trigonal SnSi5 (P3m1, No. 156) | PBE+rVV10L | lowest Γ-point phonon frequency excluding acoustic modes (imaginary reported as negative) 63.65 cm-1
orthorhombic Ga2AlN3 (Imm2, No. 44) | PBEsol | lowest Γ-point phonon frequency excluding acoustic modes (imaginary reported as negative) 174.3 cm-1 | one-third of the trace of the high-frequency dielectric tensor 5.388 | static refractive index n(0) averaged over directions 2.321
cubic Li2PdIn (F-43m, No. 216) | PBEsol | lowest Γ-point phonon frequency excluding acoustic modes (imaginary reported as negative) 144.0 cm-1
tetragonal InGa3Al2N6 (P-4m2, No. 115) | r2SCAN+D3(BJ)-ATM | lowest Γ-point phonon frequency excluding acoustic modes (imaginary reported as negative) 94.45 cm-1
tetragonal K2TaNbO6 (P4/mmm, No. 123), biaxial ε∥ = +0.5%, (110) plane | PBEsol | lowest Γ-point phonon frequency excluding acoustic modes (imaginary reported as negative) -171.7 cm-1
4H-Ag (P63/mmc, No. 194) | GFN1-xTB (tight binding) | lowest Γ-point phonon frequency excluding acoustic modes (imaginary reported as negative) 47.01 cm-1
θ-CuGa2 (P4/mmm, No. 123), biaxial ε∥ = +1.5%, (001) plane | r²SCAN | lowest Γ-point phonon frequency excluding acoustic modes (imaginary reported as negative) 75.66 cm-1
SnGeC14 (P-42m) | PET-OMat-S (machine-learned potential) | lowest Γ-point phonon frequency excluding acoustic modes (imaginary reported as negative) 199.9 cm-1
cubic Hg3NF3 (Pm-3m, No. 221) | PET-MAD-S 1.6 (machine-learned potential) | lowest Γ-point phonon frequency excluding acoustic modes (imaginary reported as negative) 31.76 cm-1
15R-SiC (R3m) | MACE-MPA-0 (machine-learned potential) | lowest Γ-point phonon frequency excluding acoustic modes (imaginary reported as negative) 157.1 cm-1
SnSi5Ge6 (Pm) | PET-OMAD-S (machine-learned potential) | lowest Γ-point phonon frequency excluding acoustic modes (imaginary reported as negative) 39.08 cm-1
tetragonal La2ScTiO6 (P4/mmm, No. 123) | MACE-MPA-0 (machine-learned potential) | lowest Γ-point phonon frequency excluding acoustic modes (imaginary reported as negative) -193.1 cm-1
cubic WS3 (Pm-3m, No. 221), biaxial ε∥ = -1.2%, (111) plane | optB88-vdW (remark: doubtful) | lowest Γ-point phonon frequency excluding acoustic modes (imaginary reported as negative) -36.74 cm-1
rhombohedral AuScF4 (R-3m, No. 166) | SevenNet-0 (machine-learned potential) | lowest Γ-point phonon frequency excluding acoustic modes (imaginary reported as negative) 49.13 cm-1
CoAl3 (Pm-3m), -1.2% uniaxial strain along [111] | PBEsol | lowest Γ-point phonon frequency excluding acoustic modes (imaginary reported as negative) 145.8 cm-1
monoclinic GaAl3Sb2As2 (Pm, No. 6), +1% uniaxial deformation along [010] | PET-OMat-S (machine-learned potential) | lowest Γ-point phonon frequency excluding acoustic modes (imaginary reported as negative) 53.06 cm-1
BiSbTe3, two-dimensional (2D) nanosheet, biaxially strained in plane by +0.8% | PET-OMAD-S (machine-learned potential) | lowest Γ-point phonon frequency excluding acoustic modes (imaginary reported as negative) 41.13 cm-1
orthorhombic KTlAl2F8 (Cmmm, No. 65) | PET-MAD-S 1.6+D3(BJ) (machine-learned potential) | lowest Γ-point phonon frequency excluding acoustic modes (imaginary reported as negative) -27.73 cm-1
orthorhombic TiO2 (Pnma, No. 62) | PBEsol | lowest Γ-point phonon frequency excluding acoustic modes (imaginary reported as negative) 25.12 cm-1 | one-third of the trace of the high-frequency dielectric tensor 4.351 | static refractive index n(0) averaged over directions 2.086; vs measured: TiO2 (P42/mnm): electronic permittivity = 6.34 (average over crystal directions); TiO2 (anatase, I41/amd): refractive index = 2.6 (at 589 nm, single value)
cubic perovskite SrNbO3 (Pm-3m, No. 221), at 5 gigapascals | PET-OMat-S (machine-learned potential) | lowest Γ-point phonon frequency excluding acoustic modes (imaginary reported as negative) 89.20 cm-1
tetragonal InGaN2 (P-4m2, No. 115), biaxial ε∥ = +1%, (001) plane | r2SCAN+D4 | lowest Γ-point phonon frequency excluding acoustic modes (imaginary reported as negative) 153.6 cm-1
trigonal SnSi5C6 (P3m1, No. 156) | PET-OMat-S (machine-learned potential) | lowest Γ-point phonon frequency excluding acoustic modes (imaginary reported as negative) 95.88 cm-1
hexagonal GaS | r2SCAN+D3(BJ) | lowest Γ-point phonon frequency excluding acoustic modes (imaginary reported as negative) 22.42 cm-1
Cu2O (Pn-3m), +2.4% biaxial strain in the (111) plane | PW91 | lowest Γ-point phonon frequency excluding acoustic modes (imaginary reported as negative) 68.08 cm-1